We ran DFT (PBEsol) on CuIn2PSe2 (I-4m2) and found that its calculated band gap is 0.00 eV.

When MgPt2Cd (I4/mmm) is calculated with DFT-LDA, the calculated band gap is 0.00 eV.

We ran HSE06 hybrid DFT on CsGaPH (P3m1) and found that its calculated band gap is 2.32 eV.

We ran HSEsol on Bi3AsS2Se4 (Cm) and found that its calculated band gap is 0.77 eV.

When Sr2La2O2S3 (C2/m) is calculated with DD-r²SCANH+SOC, the calculated band gap is 4.04 eV.

When CsRbSe (F-43m) is calculated with RS-DDH, the calculated band gap is 3.49 eV.

We ran HISS on gallium niobate (I-4) (at the lattice parameters of GaVO4) and found that its calculated band gap is 7.35 eV.

We ran PBEsol+SOC on Sr2MnO2Cl2 (I4/mmm) and found that its calculated band gap is 0.00 eV.

When gamma-gallium selenide (R3m) (-2% axial strain in the [1-100] direction) is calculated with SOGGA, the calculated band gap is 1.11 eV. In the lab, unstrained GaSe (R3m) shows a band gap of 2.0 eV.

When CaSnS2 (P4/mmm) (-1.5% biaxial strain parallel to (001)) is calculated with HSE06 hybrid DFT, the calculated band gap is 0.00 eV.

We ran DFT (PBEsol) on gamma''-NbNi3 (I4/mmm) (+1% uniaxial strain along [001]) and found that its calculated band gap is 0.00 eV.

When MgHg4Se4Te (I-4m2) is calculated with HISS, the calculated band gap is 0.56 eV.

When Ba6Cu2AuBi3 (Immm) is calculated with HISS, the calculated band gap is 0.50 eV.

When InGaAlN3 (P3m1) is calculated with DFT-LDA, the calculated band gap is 0.85 eV.

We ran M06-SX on Ga3Al2AsBi4 (Imm2) and found that its calculated band gap is 0.00 eV.

When K2Rb2SeSO6 (P3m1) is calculated with r²SCAN+D3(BJ), the calculated band gap is 4.74 eV.

We ran HSE06 hybrid DFT on Nb4CN (Cmmm) (at the lattice parameters of Hf4CN) and found that its calculated band gap is 0.00 eV.

When ZrWMo2Si8 (P4/mmm) is calculated with HISS, the calculated band gap is 0.00 eV.

We ran PBEsol+DMFT on TiCoS2 (P-31m) and found that its calculated band gap is 0.00 eV.

We ran rVV10 on Sn2S3Te (P3m1) (at the lattice parameters of Zr2S3Te) and found that its calculated band gap is 0.00 eV.

We ran r2SCAN meta-GGA on TaNbPd3 (Cmcm) and found that its calculated band gap is 0.00 eV.

We ran HSE06 hybrid DFT on MgHgO2 (R-3m) (uniaxial ε_[1-100] = +2%, ε_⊥ = 0) and found that its calculated band gap is 3.25 eV.

We ran GW (G₀W₀@r²SCAN) on AgInSSe (I212121) and found that its calculated band gap is 1.05 eV.

We ran TPSSh on CaMgPH (P4/nmm) and found that its calculated band gap is 1.68 eV.